DFT results

Formula; Symmetry; Case; experiment; Theory; Remark; Calculated band gap Eg [eV]
ZnCdMg2O4; P-4m2, #115; under biaxial strain of +2% in the (001) plane; -; HSE06; -; 2.92
Zn2CdMg2S5; I-4m2, #119; -; -; HSE06; -; 3.36
Al4N3P; Cm, #8; -; -; M06; -; 2.14
Al4P2AsSb; Amm2; +1.5% biaxial strain in the (001) plane, other dimensions held; -; LDA; -; 0.61
Cs4MoWO4S4; C2; -; -; r²SCAN; -; 2.72
Lu2MgGeO6; R3, #146; under biaxial strain of +2.4% in the (0001) plane; -; HSE06; -; 5.56
Mg3NSb; Pm-3m; -; Mg3NSb (Pm-3m): smallest direct gap = 1.3 eV (film, 295 K, optical absorption onset); LDA; -; 0.84
RuTa2; P4/mmm, #123; -; -; HSE06; -; 0.00
Zn3LiBa4Ge4; I-42m, #121; -; -; BEEF-vdW; -; 0.00
HgB2C8N8; P-3m1, #164; -; -; MVS; -; 5.66
PbCs2Cl5Br; I4mm, #107; -; -; HSE06; -; 2.14
Mg2ZnO3; Immm; -; -; DSH; -; 6.32
In3Al2GaSb6; P31m; -; -; vdW-DF-cx; doubtful: the gap is so narrow that the bands may be crossed or inverted; 0.04
Cs2HgPbSe4; I-4; -; -; SCAN; -; 0.68
Al2GaPSb2; Imm2, #44; -; -; HSE06; -; 1.12
6H-cadmium iodide; P3m1, #156; -; CdI2 (phase not stated): band gap = 3.1 eV (bulk); DD-r²SCANH; -; 3.93
strontium aluminum tantalate (Sr2AlTaO6); Fm-3m, #225; lattice parameters set to Ba2AlTaO6 values; -; SG4; -; 3.54
Ga2SiTe; I-42d, #122; uniaxial [001] strain of +1%; -; TPSSh; -; 1.35
Co2Ir3; I4/mmm, #139; -; -; r²SCAN; -; 0.00
AlB5N6; P3m1, #156; under biaxial strain of +1.5% in the (0001) plane; -; PBEsol; -; 3.40
Cs3KS2; P-4m2; -; -; PBEsol0; -; 3.38
NiV; P4/mmm, #123; -; -; r²SCAN+SOC; -; 0.00
Cd2AsI; I-42d, #122; P = 2 GPa; -; vdW-DF3-opt2; -; 0.54
HfCu3Se4; P-43m; -; -; HSE06; -; 0.00